Computed values

PBE predicts that Ag2CdSn (space group P21/m, monoclinic) has a theoretical Eg of 0.00 eV.
HSE06 predicts that an atomically thin sheet of Sb2SeTe2 has a theoretical Eg of 1.12 eV.
PBE0 predicts that ScInSi2O7 (space group C2) has a theoretical Eg of 6.23 eV.
r2SCAN+rVV10 predicts that α-tin selenide has a theoretical Eg of 0.82 eV. In the lab, SnSe (Pnma) shows a band gap of 0.88 eV (polycrystal, 95% dense, UV-Vis-NIR reflectance).
HSE06+D3(BJ) predicts that hexagonal Gd2O3 (space group P-3m1) has a theoretical Eg of 5.49 eV. Measurements on Gd2O3 (Ia-3) find a band gap of 5.3 eV (approximate).
r²SCAN predicts that a (110) slab of β-nickel monoaluminide (4.0 Å thin film) has a theoretical Eg of 0.00 eV. Experimentally, bulk NiAl (CsCl structure, Pm-3m) has a band gap of 0 eV (metallic, no gap).
RPBE predicts that a slab cut parallel to the (100) plane of nickel monosilicide (NiSi) (roughly 10 angstroms thick) has a theoretical Eg of 0.00 eV.
HSE06 gives ordered LuAl0.25Ga0.75O3 (space group R3, rhombohedral) a theoretical Eg of 4.99 eV.
HSE06@PBE predicts that a (110) slab of orthorhombic tridymite (silica) (space group C2221, orthorhombic) (4.4 Å thin film) has a theoretical Eg of 7.23 eV. In the lab, bulk SiO2 (amorphous, fused silica) shows a band gap of 9.0 eV (298 K).
HSE06+D3(BJ) gives CaMgH4 (space group P21/m, monoclinic) a theoretical Eg of 3.32 eV.
HSEsol gives an atomically thin sheet of Sn3S2Se4 (space group Cm, monoclinic) (2L) a theoretical Eg of 1.32 eV.
revPBE gives a (100) slab of θ-alumina (5.8 Å thin film) a theoretical Eg of 4.27 eV. In the lab, bulk Al2O3 (θ, C2/m) shows a band gap of 7.4 eV.
HSE06 gives GeSc2Se2Te2 (space group Imm2) a theoretical Eg of 0.87 eV.
PBE+rVV10L gives a (11-20) slab of delafossite CuRhO2 (space group R-3m, rhombohedral) (9.2 Å thin film) (remark: doubtful: the gap is so narrow that the bands may be crossed or inverted) a theoretical Eg of 0.08 eV. In the lab, bulk CuRhO2 (3-layer polytype, R-3m) shows a band gap of 1.9 eV (powder, absorption edge in diffuse reflectance).
PBE predicts that a (010) slab of TiGeO4 (space group Cmmm, orthorhombic) (13.0 Å thin film) has a theoretical Eg of 1.36 eV.
PBE gives a (10-10) slab of ScVC2 (space group R-3m, rhombohedral) (5.3 Å thin film) a theoretical Eg of 0.00 eV.
HSE03 gives a (110) slab of roquesite (copper indium sulfide) (5.8 Å thin film) a theoretical Eg of 1.75 eV. Experimentally, bulk CuInS2 (I-42d) has a band gap of 1.56 eV.
PBEsol0 gives a (110) slab of niobium phosphide (NbP) (space group I41md, tetragonal) (4.7 Å thin film) a theoretical Eg of 0.00 eV. When bulk NbP (I41md) is measured, the band gap is 0 eV (a metal, no gap).
PBE predicts that a (110) slab of IrRh (space group Pmmm, orthorhombic) (6.7 Å thin film) has a theoretical Eg of 0.00 eV.
LDA gives a (0001) slab of Zn2Ti3O8 (space group R-3m, rhombohedral) (14.1 Å thin film) a theoretical Eg of 2.14 eV.
PBE gives CrCo (space group P4/mmm, tetragonal) a theoretical Eg of 0.00 eV.
PBE0@PBE gives a (11-20) film of SrPbCl4 (about 8 Å thick ({110} on the underlying cubic axes)) a theoretical Eg of 5.52 eV.
SCAN predicts that a (001) slab of rocksalt lead selenide (6.2 Å thin film) has a theoretical Eg of 1.52 eV. In the lab, bulk PbSe (Fm-3m) shows a band gap of 0.27 eV (approximate).
r²SCAN gives carbon (C) (space group Fd-3m, cubic) a theoretical Eg of 4.36 eV. When it is measured, the band gap is 5.5 eV (diamond, 300 K).
HSE06 gives the (11-20) surface of GaAlAs2 (space group R3m) (4.0 Å film) a theoretical Eg of 2.48 eV.
PBE+D3(BJ) predicts that a sheet of skippenite (Bi2Se2Te) (space group R-3m) (2 layers) has a theoretical Eg of 0.71 eV. Experimentally, bulk Bi2Se2Te (alloy, R-3m) has a band gap of 0.25 eV (ARPES at 10-80 K).
optB88-vdW predicts that an atomically thin sheet of ordered Hf0.5Zr0.5SnS4 (space group Pm, monoclinic) (1-layer slab) has a theoretical Eg of 1.33 eV.
LDA gives a (010) slab of WGeSi (space group Cmcm, orthorhombic) (16.1 Å thin film) a theoretical Eg of 0.00 eV.
HSE06@PBE predicts that the (001) surface of Ruddlesden-Popper Ba2SnO4 (space group I4/mmm) (13.3 Å film) has a theoretical Eg of 3.94 eV.
r2SCANh predicts that the (010) surface of HfSiO4 (space group Cmmm) (9.8 Å film) has a theoretical Eg of 2.46 eV. In the lab, bulk HfSiO4 (amorphous) shows a band gap of 6.0 eV.
HSE06 predicts that an atomically thin sheet of In2SbCl (space group P-6m2, hexagonal) (1-layer slab) has a theoretical Eg of 1.45 eV.
HSE06@PBE gives a (001) slab of cotunnite-type strontium hydride (space group Pnma, orthorhombic) (10.8 Å thin film) a theoretical Eg of 4.03 eV.